| formula | symmetry | system | experimental value | functional | remark | result |
|---|---|---|---|---|---|---|
| LiAuP2 | Cc, No. 9 | - | - | N12 | - | electron effective mass m* 0.43 m_e |
| Ta2WTi | P4/mmm | - | - | HSE06 | - | calculated E_gap 0.00 eV |
| Co2Cu2NiAg | Amm2, No. 38 | 1 + 1 superlattice | - | r2SCAN | doubtful: it relaxed to a cell whose proportions differ from the given one's by over 8% | E_form 0.25 eV per atom |
| GaSe | - | sheet, two layers, parallel, Se over Se | - | rev-vdW-DF2 | - | ionization potential 5.80 eV |
| MgAuB4 | P6/mmm, No. 191 | 2 + 2 superlattice | - | r2SCAN | - | E_form 0.25 eV per atom |
| Sc4AuCuAgCd | R-3m, No. 166 | 2 + 2 superlattice | - | HSE12s | - | DOS near EF (about ±0.4 eV) 0.550 states/eV per atom |
| TaVIr2 | P4/mmm | 3 + 3 superlattice | - | vdW-DF-C09 | - | DOS near EF (about ±0.4 eV) 0.945 states/eV per atom |
| TaAs | I41md, No. 109 | - | - | HSE06 | - | calculated E_gap 0.00 eV |
| TaTiNbMo3 | P2/m | 1 + 1 superlattice | - | PBEsol | - | E_form -0.09 eV per atom |
| SrCaNb2O6 | P4/mmm, No. 123 | 1 + 1 superlattice | - | PBEsol+DMFT | - | calculated E_gap 0.00 eV |
| VCrN | P31m, No. 157 | 1 + 1 superlattice | - | PBEsol | - | DOS near EF (about ±0.4 eV) 0.890 states/eV per atom; isotropic shear modulus μ (Hill approximation) 150.8 GPa; Hill Young's modulus EH 387.4 GPa; maximum phonon frequency at Γ (simulation cell) 690.8 cm-1; Poisson's ratio νH in the Hill approximation 0.285; speed of sound (longitudinal, polycrystalline) 8.685 km s⁻¹ |
| Cu3FeSe2S2 | P-42m, No. 111 | 2 + 2 superlattice | - | HSE06 | - | E_form -0.29 eV per atom |
| Nb3In | Pm-3n | - | volume 18.64 Å³/atom (diffraction) | LAK | - | mean atomic volume 19.9 Å^3/atom |
| Nd2MnReGe2 | P-4m2 | 1 + 1 superlattice | - | TM | doubtful | DOS near EF (about ±0.4 eV) 1.180 states/eV per atom |
| EuLiTeH | P4/nmm | - | - | SevenNet-0 (machine-learned potential) | - | E_form -1.09 eV per atom |
| W2IrPt | Pmm2, No. 25 | 1 + 1 superlattice | - | LDA | doubtful: it includes the strain energy of another functional's geometry | E_form -0.29 eV per atom |
| MnRu2Sb | P4/mmm | - | - | PET-OMat-S (machine-learned potential) | - | E_form -0.03 eV per atom |
| Zn2C | Fm-3m, No. 225 | - | - | r2SCAN | - | mean atomic volume 11.5 Å^3/atom |
| Zr2MnZn | P4/mmm, No. 123 | - | - | MS1 | - | DOS near EF (about ±0.4 eV) 0.652 states/eV per atom |
| MgCu2SnSe2S2 | P222, No. 16 | 2 + 2 superlattice | - | PBEsol | - | mean atomic volume 21.9 Å^3/atom |
| TaTiW2 | Pmma, No. 51 | 2 + 2 superlattice | - | EAM (force field) | - | bulk elastic modulus 231 GPa |
| HgSnSe | Cmme, No. 67 | - | - | PBEsol | - | mean atomic volume 25.7 Å^3/atom |
| CrMnAs2 | Pmn21, No. 31 | - | - | PBEsol | - | E_form -0.27 eV per atom |
| Ba2H2O2BrCl | P3m1, No. 156 | 2 + 2 superlattice | - | r2SCAN+D3(BJ) | - | calculated E_gap 5.12 eV |
| TiNi2SiGe | P4/mmm, No. 123 | 2 + 2 superlattice | - | MACE-MPA-0 (machine-learned potential) | - | mean atomic volume 13.6 Å^3/atom |
| 1T-HfS2 | P-3m1, No. 164 | - | - | r2SCAN+D3(BJ) | - | hole conductivity effective mass (directional harmonic mean) 0.785 m_e |
| Ti2MgZnGa2 | P-6m2 | 1 + 1 superlattice | - | r2SCAN | - | bulk elastic modulus 104 GPa |
| Fe2CoNi | Pmmm, No. 47 | - | - | PBEsol | - | calculated E_gap 0.00 eV |
| Sr2Cu2AlGaN2 | P4mm, No. 99 | 1 + 1 superlattice | - | HSE06 | - | DOS near EF (about ±0.4 eV) 0.234 states/eV per atom |
| Pd2AlGa | P4/mmm | 2 + 2 superlattice | - | PET-OMat-S (machine-learned potential) | - | isotropic shear modulus μ (Hill approximation) 36.79 GPa; Hill Young's modulus EH 101.2 GPa; Poisson's ratio νH in the Hill approximation 0.375; speed of sound (longitudinal, polycrystalline) 4.617 km s⁻¹; transverse wave speed cT in a polycrystalline solid 2.062 km s⁻¹; ΘD (elastic) 281.8 K |
| bcc Ag | - | - | Ag (Fm-3m): volume 17.05 Å³/atom (293 K, diffraction) | r2SCAN | doubtful | mean atomic volume 17.5 Å^3/atom |
| Cs2Tl2NiPdSe4 | Pmn21, No. 31 | 2 + 2 superlattice | - | MACE-MPA-0+D3(BJ) (machine-learned potential) | - | mean atomic volume 29.1 Å^3/atom |